antifluorite Li2Te, at 1 GPa by HSE06@PBE -> theoretical band gap Eg 3.1 eV
Fe8MgO16Zn3 (space group P-4m2, no. 115) by r2SCAN -> net magnetic moment μ 0.0 μ_B/atom
Cs4I3PSn (space group P-6m2, no. 187), under uniaxial strain of +1.5% in the [0001] direction by PBE -> atomic volume 59 Å³ per atom
rock salt OZn (space group Fm-3m, no. 225), biaxially strained by -0.5% in the (001) plane by HSE06 -> theoretical band gap Eg 2.7 eV [observed: unstrained OZn (P63mc): band gap = 3.28 eV (powder, 300 K, photoluminescence)]
La4MnFe3Si4 (space group P-4m2) by MACE-MPA-0 (machine-learned potential) -> elastic stiffness constant C44 15.29 GPa, νH 0.264, longitudinal wave velocity of the polycrystalline aggregate 3.722 km s⁻¹, transverse elastic wave velocity in the polycrystal 2.108 km s⁻¹, Debye temperature from elastic constants 257.9 K
V2Ir3Cu3 (space group P-4m2), at 20 GPa by PBEsol -> density of states N(E) averaged over approximately EF ± 0.2 eV 0.926 states/eV per atom
Al4AsSb3 (space group R3m) by LDA -> elastic stiffness constant C13 31.05 GPa, elastic stiffness constant C33 118.5 GPa, elastic stiffness constant C44 30.17 GPa, νH 0.260, empirical Vickers hardness estimate 5.143 GPa, longitudinal wave velocity of the polycrystalline aggregate 4.977 km s⁻¹
NbO5Ta (space group Pm, no. 6) by TPSS (remark: doubtful) -> effective mass of electrons 0.52 m0
F6SnZn (space group Pm, no. 6) by r²SCAN+D3(BJ)-ATM -> effective mass of electrons 0.49 m0
Co9TaTiW (space group P3m1, no. 156), under uniaxial strain of +1.2% in the [0001] direction by r2SCAN -> average lateral strain -0.239 %
AlAsClCu (space group R3m, no. 160), biaxially strained by +2.4% in the (0001) plane by PBEsol+U -> atomic volume 22 Å³ per atom
AlBGaN3 (space group P3m1, no. 156), at 5 GPa by PBEsol -> effective mass of electrons 0.40 m0
CaCu5-type Co5Y by rev-vdW-DF2 (remark: doubtful: it includes the strain energy of another functional's geometry) -> formation energy from the elements -0.1 eV/atom
Cu2IrTi (space group F-43m, no. 216) by PBEsol -> density of states N(E) averaged over approximately EF ± 0.2 eV 0.637 states/eV per atom, avg. Fermi velocity vF 3.932 10⁵ m/s
AsLi2NbO6 (space group R3, no. 146) by PBE -> atomic volume 11 Å³ per atom
BaCa2O9Sn3 (space group P4/mmm, no. 123) by PBEsol -> atomic volume 13 Å³ per atom
O6Si2Sn (space group C222, no. 21), biaxially strained by -1.6% in the (001) plane by PBEsol -> atomic volume 16 Å³ per atom
GaAlBAs3 (space group P3m1) by r2SCAN -> elastic stiffness constant C13 40.57 GPa, elastic stiffness constant C33 206.0 GPa, elastic stiffness constant C44 49.79 GPa, νH 0.232, empirical Vickers hardness estimate 8.362 GPa, longitudinal wave velocity of the polycrystalline aggregate 5.842 km s⁻¹
ordered W0.5Mo0.5Al5 (space group P312, no. 149), biaxially strained by -2% in the (0001) plane by PBE -> a 4.813 angstrom, lattice parameter c 8.952 angstrom, crystallographic density Dx 5.082 g/cc, mean nearest-neighbor separation 2.749 angstrom, shortest Al–neighbor distance in the first coordination shell 2.745 angstrom, longest Al–neighbour distance in the first coordination sphere 2.812 angstrom
GeHfO8SiSn (space group Pmmm, no. 47) by PBEsol -> atomic volume 11 Å³ per atom
RuSi2 (space group Fm-3m, no. 225) by LDA -> density of states N(E) averaged over approximately EF ± 0.2 eV 0.732 states/eV per atom, avg. Fermi velocity vF 5.767 10⁵ m/s
Zn4SSe2Te (space group P3m1) by Stillinger-Weber (force field) -> atomic volume 24 Å³ per atom
Mg2AlTaO6 (space group Fm-3m) by AM05 -> atomic volume 11 Å³ per atom
Ti2CrFe (space group P4/mmm), on the lattice of V2CrFe by PBE -> density of states N(E) averaged over approximately EF ± 0.2 eV 0.900 states/eV per atom, avg. Fermi velocity vF 4.033 10⁵ m/s